DFT results

formula & symmetry & system & lab value & theory & remark & result \\
\hline
Na2LiRh3O6 & C2/m & - & - & DFT (PBE) & - & transverse speed of sound in a polycrystal 3.198 km/s; elastic Debye temperature 481.2 K \\
TaVMoO$_{8}$ & - & 2D form & - & SevenNet-0 (machine-learned potential) & - & energy of mixing from V2MoO8 and Ta2MoO8 as such sheets 1.250 meV/atom \\
Ti2Mo2CN & I-4m2 & - & - & PET-OMAD-S (machine-learned potential) & - & bulk modulus 186 GPa \\
lanthanum oxyiodide (LaOI) & P4/nmm, No. 129 & 2D form, number of layers: 2 & bulk LaOI (P4/nmm): optical gap 4.82 eV (powder, diffuse reflectance edge) & HSE06 hybrid DFT & - & calculated band gap 4.7 eV \\
open-framework Si (Si24) & Cmcm & neutral Si interstitial, 36-atom cell, from the pure elements & - & SCC-DFTB (tight binding) & - & formation energy 3.2 eV \\
ordered Ba$_{0.5}$Sr$_{0.5}$HfO$_{3}$ & Cmmm, No. 65 & - & - & MACE-MPA-0 (machine-learned potential) & - & volume 14 Å³ per atom \\
ordered Hf$_{0.5}$Zr$_{0.5}$SiO$_{4}$ & I$\bar{4}$m2, No. 119 & neutral oxygen vacancy (site 1 of 2), 36-atom cell, chemical potentials of the pure elements & - & DFT (PBE) & doubtful: it includes the strain energy of another functional's geometry & formation energy 5.2 eV \\
yttrium oxide (Y$_{2}$O$_{3}$) & R$\bar{3}$c, No. 167 & (0001)-oriented surface, 12.5-Å-thick slab & - & HSE06@PBE & - & ionization energy 4.6 eV \\
(001) MgZn$_{2}$O$_{3}$ surface & Immm, No. 71 & 18.0-Å-thick slab & - & DFT (PBEsol) & - & surface energy 1.8 J/m² \\
ordered Mg$_{0.5}$Zn$_{0.5}$Se & P6$_{3}$mc, No. 186 & neutral magnesium vacancy, 32 atoms per supercell & - & DFT (PBE) & doubtful: the moment doesn't fit the electron count, so bands are partly filled on this k-mesh & net spin moment of the cell 1.879 μB; largest spin moment on one atom 0.234 μB \\
In4GaAs2Bi3 & I-4m2 & (100) surface, 9.2 Å film & - & DFT (PBE) & - & mean distance to the nearest neighbour 2.762 Å; distance between the film's outermost nuclei 8.240 Å; shortest distance between two atoms 2.481 Å \\
HfGa2 & I41/amd & (001) surface, 6.3 Å film & - & DFT (PBEsol) & - & density of states within about 0.2 eV of the Fermi level 0.409 states/eV per atom \\
AlGaCl6 & C2 & - & - & PBE+D4 & - & hole mass (harmonic mean over directions) 1.676 m_e \\
ZrNiSi2 & Pmn21 & (100) surface, 3.9 Å film & - & DFT (PBEsol) & - & work function 4.4 eV \\
TaWMo & - & film with its surfaces parallel to the (010) planes, roughly 14 angstroms thick, using the ordered phase's crystallographic axes & - & DFT (PBEsol) & - & density of states within about 0.2 eV of the Fermi level 0.652 states/eV per atom \\
Al2PAs & R3m & (11-20) surface, 5.9 Å film & - & r2SCAN meta-GGA & - & electron affinity 5.1 eV \\
In$_{2}$Ga$_{4}$P$_{5}$As & Pm, No. 6 & neutral gallium on the indium site (next to 2 As and 2 P), 24-atom cell, chemical potentials of the pure elements & - & DFT (PBE) & doubtful: it includes the strain energy of another functional's geometry & formation energy -0.6 eV \\
Fe$_{2}$PCl & P4mm, No. 99 & 2D form, number of layers: 3 & - & rev-vdW-DF2 & doubtful & work function 4.9 eV \\
ordered Mg$_{0.5}$Zn$_{0.5}$O & P3m1, No. 156 & neutral oxygen vacancy (next to 3 Mg and 1 Zn), 36 atoms per supercell & Mg0.5Zn0.5O (alloy): band gap 4.5 eV (film) & PBE+D3 & - & calculated widest gap near the Fermi level 1.830 eV; calculated gap between filled and empty levels 1.830 eV \\
(11$\bar{2}$0) wurtzite zinc telluride surface & P6$_{3}$mc, No. 186 & 6.5-Å-thick slab & ZnTe (F-43m): electron affinity 3.53 eV & WC & - & electron affinity 3.5 eV \\
(100) Hf$_{5}$TiC$_{6}$ surface & C2/m, No. 12 & 14.5-Å-thick slab & - & DFT (PBE) & - & work function 3.1 eV \\
Sn$_{3}$PbSe$_{4}$ & - & 2D form & - & DFT (PBEsol) & doubtful & electron affinity 3.5 eV \\
ordered Ga$_{0.5}$Al$_{0.5}$As$_{0.5}$Sb$_{0.5}$ & R3m, No. 160 & neutral aluminum vacancy, 28-atom cell, chemical potentials of the pure elements & - & DFT (PBE) & - & formation energy 2.8 eV \\
(11$\bar{2}$0) CaMg surface & R$\bar{3}$m, No. 166 & 7.4-Å-thick slab & - & AM05 & - & surface energy 0.7 J/m² \\